crystal, space group, case, functional, remark, result, measured
O2Si, -, "(100) thin film, approximately 8 Å thick", GGA-PBE, -, lattice parameter along the a axis 5.074 Å; lattice constant b 7.074 Å; average nearest-neighbour interatomic distance 1.638 Å; vertical distance between the top and bottom atoms 4.627 Å, -
BN, F-43m, "(110) surface, 8.9 Å film", RPBE, -, electron affinity 4.15 eV, "BN (cubic, F-43m): electron affinity = -0.3 eV"
PdCoOS, R3m, -, GGA-PBEsol, -, DOS within ~0.4 eV of E_F 0.539 states/eV per atom, -
CaCdF4, C2/m, "(100) surface, 12.5 Å film", GGA-PBEsol, -, average nearest-neighbour interatomic distance 2.321 Å; z_max − z_min of the slab's atomic positions 10.92 Å; shortest interatomic contact 2.303 Å, -
Au4In2Rb, I4/mcm, "strontium on the rubidium site, 1/4 substitution", GGA-PBEsol, -, DOS within ~0.4 eV of E_F 0.344 states/eV per atom, -
In2Te5, Cmc21, -, rev-vdW-DF2, -, atomic volume 34.7 A^3/atom, In2Te5 (C2/c): volume = 35.19 Å³/atom (diffraction)
Co3GeNiSi3, Pm, -, r²SCAN, doubtful: it includes the strain energy of another functional's geometry, E_form -0.36 eV per atom, -
ordered NbAs0.25P0.75, Cm, -, PET-OMat-S (machine-learned potential), -, E_form -0.90 eV per atom, -
ordered In0.25Ga0.75As, P3m1, -, GGA-PBEsol, -, atomic volume 24.1 A^3/atom, -
NiPdSi2(010) surface, Pmn21, film 10.7 angstroms in thickness, GGA-PBE, -, WF 4.58 eV, -
rutile HfO2(100) surface, -, film 7.2 angstroms in thickness, MACE-MPA-0+D3(BJ) (machine-learned potential), -, specific surface energy 1.46 J m-2, -
K2NiF4-type MnO4Sr2(001) surface, -, film 18.8 angstroms in thickness, MACE-MPA-0 (machine-learned potential), not the ground state, specific surface energy 0.48 J m-2, -